Calculated properties

Experiment gives BiSb3Te6 (alloy, R-3m) a shear modulus of 20 GPa (ultrasonic pulse-echo). Experiment gives Bi0.5Sb1.5Te3 (alloy, R-3m) a Young's modulus of 48 GPa (polycrystal, spark plasma sintered, grain size about 0.5 um, pulse-echo). r²SCAN+rVV10 gives BiSb3Te6 (R-3m) a G-modulus of 20 GPa and a Young's modulus E of 49 GPa. r²SCAN+rVV10 gives Sn3GeSe4 (Pm) a G-modulus of 20 GPa and a Young's modulus E of 49 GPa. r2SCAN gives BaYbHf2O6 (Pmn21) a G-modulus of 89 GPa and a Young's modulus E of 226 GPa. r2SCAN gives Hf5AlSi2 (I4/mcm) a G-modulus of 81 GPa and a Young's modulus E of 201 GPa. r2SCAN gives Be8GeSi2As2Se7 (Pmn21) a G-modulus of 57 GPa and a Young's modulus E of 138 GPa. r2SCAN gives Y2O2Te (P-3m1) a G-modulus of 62 GPa and a Young's modulus E of 154 GPa. PBEsol predicts that Sr2C3 (I-43d) has a G-modulus of 34 GPa and a Young's modulus E of 86 GPa. r2SCAN gives Tl2MgNiAl10F36 (P-1) a G-modulus of 57 GPa and a Young's modulus E of 127 GPa.